Computed values

Calculations on the (310) surface of LiCa3Te4 (Pm-3m) with r2SCAN+rVV10 yield a surface energy of 0.54 J/m^2. Calculations on Mn2FeSn3 (Cmmm) with DFT (r2SCAN) yield an incompressibility of 74 GPa. With r2SCAN, for the best-conducting or the mean polarisation, we obtain for PtTh2As2 (P6_3/mmc) (remark: above a zero of ε1 at 0.23 eV that is too damped to count) a lowest plasmon energy for the most conductive or the average polarisation of 15.33 eV. Calculations on Cd2TeSe (P-4m2) with r2SCAN+rVV10 yield a mass per unit volume of 5.71 g/cm^3, an energy relative to competing phases of 15 meV atom⁻¹ and a cohesive energy per atom of 2.57 eV atom⁻¹. With G0W0 from r2SCAN, we obtain for Hf2BN (Cmcm) a G0W0 quasiparticle lifetime of electrons 2 eV above the Fermi level of 6.8 fs, a G0W0 electron inelastic mean free path at 2 eV of 4.4 nm, a G0W0 electron inelastic mean free path at 5 eV of 0.9 nm, a quasihole lifetime at 2 eV from one-shot GW of 9.5 fs and a G0W0 hole inelastic mean free path at 2 eV of 3.31 nm. Calculations on Sn2CaO4 (Imma) with r2SCAN with the gap of HSE06, with independent particles yield an optical constant k of the film at 633 nm of 0.00 and a film refractive index at 633 nm of 2.27. With Boltzmann equation in the hybrid HSE06, we obtain for cubic aluminum nitride (F-43m) a coherence fraction κ_C/κ_L at room temperature (HSE06, BTE) of 0.57 %, a ratio of maximum to minimum directional lattice thermal conductivity at room temperature from the Boltzmann transport equation with HSE06 of 1.00, a lowest directional lattice thermal conductivity at room temperature from the Boltzmann transport equation with HSE06 of 313.63 W/(m K), an average phonon linewidth-to-frequency ratio at room temperature from the Boltzmann transport equation with HSE06 of 0.18 % and an orientation-averaged phonon thermal conductivity at room temperature calculated with the HSE06 hybrid functional of 313.6 W/(m K). When AlN (phase not stated) is measured, the thermal conductivity is 173.2 W/(m K) (ceramic, sintered at 5 GPa, then annealed at 5 GPa, 970 C, 2 h; contains grain-boundary phase; density 3.318 g/cm3). With r2SCAN, with independent particles, we obtain for Fe6CoAl (R-3m) (gap: HSE06) a thickness for OD 3 at 193 nm of 74 nm, a film refractive index at 193 nm of 1.42 and an optical constant k of the film at 193 nm of 1.48. Calculations on sodium antimony disulfide (NaSbS2) (C2/m) with HSE06+D3 yield a computed energy band gap of 0.64 eV. Measurements on NaSbS2 (C2/c) find an optical gap of 1.73 eV (at room temperature, by diffuse reflectance, on a powder). Calculations on AlRbS3 (Cc) with r2SCAN, averaged at 300 K, over all directions yield a mean hole effective mass m_h* of 2.12 mₑ. With rev-vdW-DF2, we obtain for NdPrSb (I4/mmm) a mass per unit volume of 7.34 g/cm^3, an energy relative to competing phases of 6 meV atom⁻¹ and a DOS at E_F of 1.28 per eV per atom. With hybrid DFT (HSE06), we obtain for chalcopyrite copper gallium telluride a computed energy band gap of 1.38 eV. In experiments on it, the band gap is 1.23 eV (chalcopyrite). Calculations on MgScSbTe (P6_3mc) (gap: own, wavelength: 365, period: 100, width: 30, height: 150) with r2SCAN+rVV10, with independent particles yield a film refractive index at 365 nm of 3.08 and an optical constant k of the film at 365 nm of 2.76. Calculations on HgK2O2 (I4/mmm) with hybrid DFT (HSE06) yield a lattice thermal conductivity along the a axis at room temperature from the Boltzmann transport equation with HSE06 of 2.06 W/(m K), a bb component of the lattice thermal conductivity tensor at room temperature (BTE with HSE06 force constants) of 2.06 W/(m K), a component of the lattice thermal conductivity tensor along c at room temperature (DFT-HSE06, BTE) of 3.17 W/(m K), a Λ_50 at room temperature (phonon BTE, HSE06) of 26.3 nm, a mean phonon thermal conductivity κ_ph at room temperature for isotopically pure material (Boltzmann transport, HSE06) of 2.44 W/(m K) and a 4ph share of the total scattering rate of heat-carrying phonons at room temperature (HSE06 phonon BTE) of 17.5 %. Calculations on WZ indium phosphide with Boltzmann equation in r2SCAN+rVV10 yield a relative coherence contribution to the lattice thermal conductivity at room temperature (BTE, r2SCAN) of 0.08 %, a highest-to-lowest directional ratio of lattice thermal conductivity κ_l at room temperature obtained by solving the BTE with r2SCAN force constants of 1.03, a lowest directional κ_L at room temperature (r2SCAN, phonon BTE) of 58.58 W/(m K), an average frequency-normalised phonon linewidth at room temperature (Boltzmann transport, r2SCAN) of 0.26 % and a κ_l,avg (300 K, phonon BTE, r2SCAN) of 59.21 W/(m K). In experiments on InP (phase not stated), the thermal conductivity is 0.68 W/(cm K) (polycrystal, 298 K, n-type, n = 6.3e16 cm-3 at 77 K). Calculations on KNdGeS4 (P21) with r2SCAN+rVV10 yield an incompressibility of 27 GPa. With DFT (r2SCAN), we obtain for Zr3Y2Si4 (P4_12_12) a formation energy of -0.94 eV atom⁻¹. Calculations on Zn5MnZr6 (P4/mmm) (wavelength: 555, thickness: 200) with r2SCAN, from the optical spectrum yield a free-carrier plasma frequency ω_p of 2.29 eV. Calculations on the (10-13) surface of C40 TaSi2 (P6422) with r2SCAN+rVV10 yield a surface energy of 2.60 J/m^2. With r2SCAN+rVV10, we obtain for the (121) facet of SnInAgS4 (Imma) a surface energy of 0.59 J/m^2. Calculations on TiNb4C4 (I4/m) with OFR2 yield a highest magnetic moment on any atom of 0.11 μB, a volume magnetization μ_0M of 0.00 T and an abs(P(E_F)) of 0.00 %. Calculations on HgCu2SiTeS3 (Cm) with DFT (r2SCAN) yield an average volume per atom of 21.3 Å^3/atom. Calculations on the (310) facet of WTa4 (I4/m) with r2SCAN+rVV10 yield an electron work function of 4.96 eV. With DFT (r2SCAN), we obtain for GaNiCe (P-62m) a mass per unit volume of 8.29 g/cm^3, an energy relative to competing phases of -47 meV atom⁻¹, a cohesive energy per atom of 4.42 eV atom⁻¹ and a DOS at E_F of 0.64 per eV per atom. With r2SCAN+rVV10, we obtain for the (021) facet of CuZr2Si4 (Cmcm) a surface energy of 2.05 J/m^2. With r2SCAN+rVV10, we obtain for Tl2PdSe2 (Pbam) a mass per unit volume of 8.82 g/cm^3, an energy relative to competing phases of -4 meV atom⁻¹, a cohesive energy per atom of 3.34 eV atom⁻¹ and a DOS at E_F of 0.08 per eV per atom. With r2SCAN+rVV10, from the Fermi surface, we obtain for BiBa2 (I4/mmm) a mean free-carrier plasma frequency ω_pl of 1.86 eV. With phonons alone in r2SCAN, at 300 K, we obtain for BaZn3Al2 (P6/mmm) (spin-orbit: if heavy) a phonon contribution to the electrical resistivity at room temperature of 22.15 μΩ cm and a conduction-electron mean free path at room temperature calculated with r2SCAN plus any correction for spin-orbit interaction of 9.2 nm. Calculations on kesterite ZnAg2GeS4 (I-4) with DFT (r2SCAN) yield a formation energy of -0.49 eV atom⁻¹. When ZnAg2GeS4 (phase not stated) is measured, the formation enthalpy is -449.2 kJ/mol (298.15 K, from equilibrium with GeS, GeS2 and ZnS, extrapolated from about 500 K, EMF of galvanic cells). Calculations on La2Sr2O5 (C2/c) (temperature: 600, bands: hse06, carriers: electrons, doping: 19) with AMSET without the carriers' screening of phonons (r2SCAN's bands fitted to HSE06's, with spin-orbit coupling) yield an n-type Seebeck coefficient S (10¹⁹ cm⁻³, 600 K, AMSET) of -318 μV/K, an AMSET-calculated power factor (PF) at 600 K, maximised over electron concentration of 1.5 μW/(cm K²), an AMSET power factor at 600 K and optimal electron doping along the most favourable axis of 2.6 μW/(cm K²), an AMSET peak σS² along the most favourable axis divided by σS² along the least favourable axis at equal n-type doping and 600 K of 9.1 and a maximum n-type thermoelectric figure of merit at 600 K for an assumed κ_L of 0.08. With Boltzmann equation in r2SCAN+U, we obtain for MoFeLiO4Cl (P2_1/m) a mean relative phonon linewidth at room temperature (BTE, r2SCAN+U) of 10.9 %. With HSE06+D3, we obtain for GaZnSbTe (R3m) a net magnetization of 0.00 μ_B/atom.